DFT results

Crystal; Symmetry; Case; Method; Remark; Result; measured
orthorhombic beryllium silicon nitride; Pna2_1; -1.6% biaxial strain in the (001) plane; DFT (r2SCAN); -; "unit-cell parameter a 4.891 Å; lattice constant b 5.650 Å; unit-cell parameter c 4.694 Å; mass density 3.334 g/cm³; mean nearest-neighbour (NN) spacing 1.725 Å; minimum first-shell distance around Be 1.734 Å"; "BeSiN2 (Pna21): a = 2.869, c = 4.668 Å (mean value; basic cell, superstructure ignored, on the paper's own axes); unstrained BeSiN2 (Pna21): density = 3.24 g/cm³ (298 K, X-ray)"
SiN2; Pa-3; +2% uniaxial strain along [111], other dimensions held; N12; -; total (electronic + ionic) dielectric constant 12; -
Bi4Te4SeS; P2/m; on the lattice of Sn4Te4SeS; rVV10; without LO-TO splitting; highest phonon wavenumber at q = 0 (without LO–TO splitting) 182 cm⁻¹; -
MgZnHgCl6; Cm; -; LMBJ; -; electron effective mass 1.03 m0; -
CdHgZn2Se4; Cm; +1% uniaxial strain along [100]; DFT (r2SCAN); -; calculated lowest direct band-gap energy E_dir 0.769 eV; -
CuAgGa4As2S4; C222; -; DFT (r2SCAN); -; mean atomic volume 21 Å^3/atom; -
tetragonal potassium azide; -; -3% uniaxial strain along [100]; DFT (LDA); -; mean atomic volume 15 Å^3/atom; unstrained KN3 (I4/mcm): volume = 16.62 Å³/atom (diffraction)
indium monosulfide; Fmm2; -; HSE06+D3; without LO-TO splitting; highest phonon wavenumber at q = 0 (without LO–TO splitting) 298 cm⁻¹; InS (Pnnm): highest zone-centre phonon = 317.6 cm⁻¹ (single crystal, 300 K, Raman scattering)